Calculated properties

Task: estimate the HSE result for C4 Cs2 K1 Pt2 Rb1 [Cm] ((010)-plane biaxial strain: -2%) (remark: without LO-TO splitting).
Answer: highest optical phonon frequency at Γ 1953 cm^-1

Task: estimate the HSE06+D3(BJ) result for As1 I1 Mg1 Sr1 [R3̄m].
Answer: ΔE_f -1.5 eV atom⁻¹

Task: estimate the r²SCAN result for Cr1 P1 [Cmcm].
Answer: volume 12 Å³/atom
As measured, Cr1 P1 (Pnma) has a volume of 12.47 Å³/atom (diffraction).

Q: What does GGA-PBEsol give for Al3 Au2 Hf1 Ni1 Ti2 [Amm2]?
A: The calculated E_g is 0.0 eV.

Task: estimate the LDA (VWN) result for As1 Hf1 Mg1 P1 [P2/m].
Answer: mean density of states in a window of roughly ±0.4 eV centred on E_F 0.197 states/eV per atom

Task: estimate the LAK result for Cr1 Mo2 W1 [F4̄3m] ((001)-plane biaxial strain: -1.5%).
Answer: energy difference ΔE with respect to the unstrained lattice 12.38 meV per atom and ⟨σ_∥⟩ (tension positive) -8.711 GPa

Task: estimate the PET-OMat-S (machine-learned potential) result for As1 Ga1 In4 Sb4 [Imm2] (at 3 GPa) (remark: without LO-TO splitting).
Answer: highest optical phonon frequency at Γ 211 cm^-1

Q: What does GGA-PBEsol give for Ge2 O8 Ti1 Zr1 [Cmm2] (keeping the Hf₂ZrTiO₈ lattice)?
A: The calculated smallest direct gap is 1.452 eV.

Task: estimate the r²SCAN result for SrTiSi2O7 [Cmcm] (+1.5% uniaxial strain along [001]).
Answer: calculated smallest direct gap 4.292 eV

Q: What does LDA give for MgGa2O3Se [P1] (remark: doubtful: it includes the strain energy of another functional's geometry)?
A: The ΔE_f is -2.0 eV atom⁻¹.

Task: estimate the GGA-PBEsol result for Mo1 N2 V1 [P312] (remark: without LO-TO splitting).
Answer: highest optical phonon frequency at Γ 657 cm^-1

Q: What does r²SCAN give for TiNbNi2Zn2 [P-3m1]?
A: The volume is 13 Å³/atom.

Task: estimate the MACE-MPA-0 (machine-learned potential) result for Al1 Hf1 Zr6 [P6̄m2].
Answer: modulus of rigidity (Hill average) 33.74 GPa, E_Hill 91.04 GPa, C11 137.2 GPa, C12 86.96 GPa, C13 71.66 GPa and C33 170.8 GPa

Q: What does SOGGA11 give for Ag1 Cu1 S4 Sc2 [I4̄2m] (remark: doubtful: it includes the strain energy of another functional's geometry)?
A: The ΔE_f is -1.0 eV atom⁻¹.

Task: estimate the LDA result for InAlGa2P4 [Pmm2].
Answer: ΔE_mix vs. Pmm2 InGa₃P₄ and Pmm2 InAl₃P₄ 2.688 meV per atom

Task: estimate the GGA-PBEsol result for CsY2TlSe4 [P-6m2] (+0.5% uniaxial strain along [0001]).
Answer: volume 29 Å³/atom